Computed values

crystal & symmetry & case & theory & mean atomic volume [Å³/atom] & experimental value \\
\hline
Cl$_{2}$IInLi$_{2}$ & No. 121 & - & PET-MAD-S 1.6 (machine-learned potential) & 26.7 & - \\
Sr4Zn & I4/mmm & -1.2% biaxial strain in the (100) plane & DFT (r2SCAN) & 43.7 & - \\
Co$_{9}$FeZn$_{2}$ & No. 123 & - & DFT-PBEsol & 10.9 & - \\
Ag$_{2}$GeHgOSTe$_{2}$ & No. 1 & +1% (001) biaxial strain & optPBE-vdW & 25.3 & - \\
MgNiSc$_{2}$ & No. 123 & - & DFT-PBEsol & 19.1 & - \\
Co$_{7}$Ni$_{2}$ & No. 71 & - & MEAM (force field) & 11.0 & - \\
antimony pentachloride & No. 194 & pressure: 1 GPa & r2SCAN+D3(BJ) & 28.6 & SbCl5 (P63/mmc) at ambient pressure: volume 32.43 Å³/atom (diffraction) \\
AlMnNiRh & No. 47 & - & DFT (LDA) & 12.2 & - \\